Computed values

tetragonal Na3SbS4 (P-421c) by PBEsol (remark: the highest polar mode's) -> TO phonon at Γ 380 cm⁻¹
FeB-type NiY by r²SCAN -> volume 20.1 Å³/atom; vs lab value: volume = 20.34 Å³/atom (diffraction)
fluorite-type barium difluoride, using the r²SCAN-relaxed structure by r²SCAN with spin-orbit coupling, by independent particles and with the shift to HSE06's gap, at long wavelengths -> refractive index 1.50, birefringence 0.000; vs lab value: refractive index = 1.475 (cubic, at 589 nm)
RuO2 (ruthenia) (P42/mnm) by B3LYP -> spin moment of Ru 1.05 μB
skutterudite Os4CeP12 by optB88-vdW -> elastic constant C33 332 GPa, elastic constant C44 115 GPa, elastic constant C66 115 GPa
C15 TaCo2 (Fd-3m) by vdW-DF-cx -> spin moment of Co 0.32 μB
YFe3 (R-3m) by r²SCAN+rVV10 -> energy of formation 0.01 eV/atom
CsSbS2 (P21/c) by vdW-DF3-opt2 -> volume 31.9 Å³/atom; vs lab value: volume = 32.64 Å³/atom (diffraction)
Sn3MgCs2Se8 (P212121) by r²SCAN0 -> volume 35.0 Å³/atom; vs lab value: volume = 33.29 Å³/atom (293 K, diffraction)
KH (potassium hydride) (Fm-3m) by PBE0 -> calculated band gap 5.21 eV
CuLa3GeSe7 (P63) by SCAN -> volume 25.7 Å³/atom; vs lab value: volume = 25.46 Å³/atom (diffraction)
2MC-Sb5O7I, lattice parameters and atomic positions from r2SCAN+rVV10 by an optimally tuned hybrid with spin-orbit coupling -> calculated band gap 4.25 eV; vs lab value: optical gap = 3.3 eV (2MC, single crystal, 298 K, optical absorption edge)